Simulation summary

crystal  symmetry  system  method  remark  result  measured
Re3S5Te  No. 8  -  rVV10  doubtful  N(E) within ~0.2 eV of EF 0.639 states/eV per atom  -
Zr2Mo3Ir  R-3m  -  r²SCAN  -  N(E) within ~0.2 eV of EF 0.720 states/eV per atom  -
V4Au  No. 87  -  SOGGA11  -  N(E) within ~0.2 eV of EF 1.233 states/eV per atom  -
Ba2Cu3S5  Cmmm  +3% biaxial strain in the (001) plane  HISS  doubtful: it relaxed to a cell whose proportions differ from the given one's by over 8%  N(E) within ~0.2 eV of EF 0.094 states/eV per atom; E_strain 18.36 meV/atom; avg. in-plane stress (+ = tension) 3.751 GPa  -
ScTi2B6  No. 191  -  PBEsol  -  N(E) within ~0.2 eV of EF 0.189 states/eV per atom; GH 252.3 GPa; Young's modulus (Voigt–Reuss–Hill average) 561.6 GPa; elastic stiffness constant C11 631.6 GPa; elastic stiffness constant C12 54.38 GPa; elastic stiffness constant C13 95.90 GPa  -
LaSiGe  No. 191  -  MS2  -  N(E) within ~0.2 eV of EF 0.719 states/eV per atom  -
MnCo2Sn  Fm-3m  -  PBEsol+SOC  -  N(E) within ~0.2 eV of EF 0.334 states/eV per atom; maximum atom-resolved spin moment 3.167 Bohr magnetons; maximum absolute local orbital moment 0.035 Bohr magnetons  ordered moment 3.6 μB (L2_1, for Mn)
Y2HfN  No. 71  on the lattice of Sc2HfN  WC  -  N(E) within ~0.2 eV of EF 0.932 states/eV per atom; Fermi velocity averaged over the Fermi surface 3.242 10⁵ m/s  -
Si2Al  No. 123  on the lattice of Ga2Al  SOGGA  -  N(E) within ~0.2 eV of EF 0.486 states/eV per atom; orientationally averaged unscreened plasma frequency 11.59 eV; ħω_p,ab 11.53 eV; Drude ħω_p (c-axis component) 11.72 eV; product of resistivity and electron mean free path, averaged over directions 5.068 10⁻¹⁶ Ω m²; ab-plane ρ × λ 5.220 10⁻¹⁶ Ω m²  -
L10 CoPt  No. 123  -  r²SCAN  -  N(E) within ~0.2 eV of EF 0.756 states/eV per atom; Fermi velocity averaged over the Fermi surface 4.587 10⁵ m/s; spin polarisation near the Fermi level -61.31 %; maximum atom-resolved spin moment 2.159 Bohr magnetons  ordered moment 1.7 μB (for Co, on a powder)
BaFe2C2  No. 139  -1.5% biaxial strain in the (001) plane  SOGGA  -  N(E) within ~0.2 eV of EF 0.795 states/eV per atom; E_strain 7.158 meV/atom; avg. in-plane stress (+ = tension) -5.139 GPa  -
Sc5SbP4  Immm  on the lattice of Y5SbP4  HSE12s  -  N(E) within ~0.2 eV of EF 0.073 states/eV per atom  -
TiIrCu  No. 63  at 7.5 GPa  HSE06  -  N(E) within ~0.2 eV of EF 0.180 states/eV per atom  -
MoCu2Al  No. 10  on the lattice of TiCu2Al  LDA  -  N(E) within ~0.2 eV of EF 0.536 states/eV per atom  -
TaTi2Ru  No. 123  -  TM  -  N(E) within ~0.2 eV of EF 0.908 states/eV per atom; Fermi velocity averaged over the Fermi surface 3.811 10⁵ m/s  -
ZrTaC  C2/m  -  LDA  -  N(E) within ~0.2 eV of EF 0.590 states/eV per atom  -